## Ge3Si5 (P3m1)
DFT (PBE) results
calculated largest energy gap near the Fermi level: 0.386 eV
calculated HOMO-LUMO gap: 0.386 eV

## Al₂Se₃ (010) (Cc), d_slab = 13.4 Å
SCAN results
VBM depth below vacuum: 6.31 eV

## rock-salt TiN (001) (Fm3̄m), d_slab = 4.3 Å
DFT (LDA) results
density of states within about 0.2 eV of the Fermi energy: 0.571 states/eV per atom

## Mn₆NdSi₆ (P6/mmm)
MACE-MPA-0 (machine-learned potential) results
incompressibility: 125 GPa

## BiIn₂Ni₆Sb (Pmm2)
revPBE results
density of states within about 0.4 eV of the Fermi energy: 0.580 states/eV per atom

## Mg2GeSiO6 (Cc)
DFT (PBEsol) results
ΔEf: -2.56 eV atom⁻¹

## BiSnCuAu (112̄0) (P3m1), d_slab = 8.7 Å
DFT (PBEsol) results
density of states within about 0.2 eV of the Fermi energy: 0.439 states/eV per atom

## ordered Zn₀.₂₅Cd₀.₇₅Te (P4̄3m), neutral Cd on the Zn site, 32-atom supercell, referenced to the pure elements
PBE+D3(BJ) results
remark: doubtful: it includes the strain energy of another functional's geometry
E_f: 0.23 eV

## Hf2TiSe6 (R-3), sheet, 1 layer
PW91 results
VBM depth below vacuum: 5.31 eV

## SnBeS2 (Cm)
HSE06@PBE results
calculated energy gap: 1.93 eV

## NbP (110) (I4₁md), d_slab = 4.7 Å
vdW-DF-C09 results
electron work function: 4.68 eV

## monoclinic HfO₂ (P2₁/c), neutral O self-interstitial, 24-atom host supercell
DFT (PBEsol) results
largest displacement of a host atom: 0.690 Å

## β-HgS (F4̄3m)
PET-OMat-S (machine-learned potential) results
V/N: 27.0 Å3/atom
measured: volume 25.05 Å³/atom (diffraction)

## anhydrite (CaSO₄), neutral Ca vacancy, 48-atom host supercell
HSEsol results
calculated largest energy gap near the Fermi level: 7.410 eV
calculated HOMO-LUMO gap: 0.087 eV
M_tot per cell: 2 Bohr magnetons
largest local magnetic moment (spin contribution): 0.256 Bohr magnetons

## TiZrS4 (P3m1), neutral Ti vacancy, 24-atom cell, from the pure elements
PBE+D3(BJ) results
E_f: 7.45 eV

## RuCoSi2 (P4/mmm), (110) surface, 8.1 Å film
vdW-DF-cx results
electron work function: 4.74 eV

## Al₄ZnCu (100) (I422), d_slab = 6.2 Å
AM05 results
surface formation energy: 1.30 J m-2

## Ni₂Zr (Fd3̄m), neutral Ni on the Zr site, supercell of 24 atoms, under nickel-rich conditions
DFT (LDA) results
remark: doubtful: it includes the strain energy of another functional's geometry
E_f: -1.02 eV

## WMoGe2Si2, (100) film, about 8 Å thick (on the ordered crystal's own axes)
DFT (LDA) results
calculated energy gap: 0.00 eV

## Pt (110) (Fm3̄m), d_slab = 8.4 Å
DFT (LDA) results
remark: doubtful: it includes the strain energy of another functional's geometry
surface formation energy: 2.56 J m-2
measured: Pt (Fm-3m): mean surface energy 2.28 J/m² (at the melting point)

## NiFe₅ (010) (Cmmm), d_slab = 12.1 Å
SevenNet-l3i5 (machine-learned potential) results
surface formation energy: 1.87 J m-2

## B6N3As2P (P31m), (10-10) surface, 13.4 Å film
DFT (PBE) results
electron affinity: 3.94 eV

## NbScP₂Br₂ (Pm), freestanding sheet, 3-layer-thick film
PBE+D3(BJ) results
remark: doubtful
electron affinity: 4.84 eV

## ordered In₀.₅Ga₀.₅As (P3m1)
DFT (PBEsol) results
D_calc: 5.453 g cm⁻³
mean nearest-neighbour distance: 2.503 Å
average bond length from In to its 4 closest atoms: 2.600 Å
average bond length from Ga to its 4 closest atoms: 2.498 Å

## AlInCdO₄ (Imma)
mBJ results
calculated energy gap: 3.28 eV

## AlIn₂PAs₂ (P3m1), Pb atom occupying an In lattice site (next to 1 As and 3 P), 1 out of 8
PBEsol0 results
remark: doubtful
M_tot per cell: 0.000 Bohr magnetons
largest local magnetic moment (spin contribution): 0.000 Bohr magnetons

## 2H-MoSe2 (P63/mmc), Sb substituting for Mo, 1 in 8
r²SCAN+rVV10 results
remark: doubtful: it includes the strain energy of another functional's geometry
ΔE_sub: 4.79 eV

## Ga₂InP₃ (P2₁), neutral In vacancy, 24-atom host supercell
DFT (r2SCAN) results
remark: doubtful: the moment doesn't fit the electron count, so bands are partly filled on this k-mesh
M_tot per cell: 1.556 Bohr magnetons
largest local magnetic moment (spin contribution): 0.311 Bohr magnetons

## VNbO4 (I41md), neutral Nb vacancy, 36-atom cell
DFT (r2SCAN) results
density of states within about 0.4 eV of the Fermi energy: 0.085 states/eV per atom
electron spin polarization in an energy window around EF: 98.78 %
M_tot per cell: 7 Bohr magnetons
largest local magnetic moment (spin contribution): 1.457 Bohr magnetons

## InGaAl3As5 (Imm2), (100) surface, 6.1 Å film
DFT (PBEsol) results
mean nearest-neighbour distance: 2.475 Å
geometric slab thickness excluding atomic radii: 4.738 Å
shortest interatomic distance: 2.442 Å

## hcp Lu (0001), d_slab = 16.4 Å
PET-OMat-S (machine-learned potential) results
surface formation energy: 0.87 J m-2

## HfWSe₄ (Cm)
r²SCAN+D3(BJ) results
ΔEf: -0.88 eV atom⁻¹